Ca2OI2 [Cmmm]
functional: r2SCAN+D3(BJ)
calculated min. direct gap: 2.780 eV

hexagonal WP [P-6m2]
functional: PBE
average DOS within approximately ±0.2 eV of the Fermi level: 0.395 states/eV per atom
⟨vF⟩: 6.648 10⁵ m/s
G_Hill: 139.8 GPa
Young's modulus (Voigt–Reuss–Hill average): 350.5 GPa
stiffness matrix element C11: 361.8 GPa
stiffness matrix element C12: 132.2 GPa

CoNi3Si8 [Pmmm], -1% biaxial strain in the (001) plane
functional: PET-MAD-S 1.6 (machine-learned potential)
lowest Γ-point phonon frequency excluding acoustic modes (imaginary reported as negative): 146.5 cm^-1

rhombohedral Zn2SeTe [R-3m]
functional: LDA
volume per atom: 20.1 A^3/atom

cubic BAs
functional: PBEsol
theoretical density: 5.212 g/cm3
average nearest-neighbor distance ⟨dNN⟩: 2.070 Å
lattice parameter a: 4.781 Å
As-site bond length averaged over the 4 nearest neighbours: 2.070 Å
experimental value: density 5.22 g/cm³, a = 4.777 Å

Hf2ZrTiO8 [P-42m], -0.5% biaxial strain in the (001) plane
functional: PET-OMAD-S (machine-learned potential)
E(ε) − E(0): 0.678 meV atom⁻¹
⟨σ∥⟩ (tension positive): -2.105 GPa

monoclinic InGa3O6 [Cm], -3% uniaxial deformation along [001]
functional: HSE06@PBE
calculated min. direct gap: 2.833 eV
experimental value: In0.5Ga1.5O3 (alloy, monoclinic beta-Ga2O3 type (dominant), C2/m): band gap 4.55 eV (film)

trigonal MoReS3Te [P3m1], at 2 gigapascals
functional: PBE+D3(BJ)
relative volume variation: -3.784 %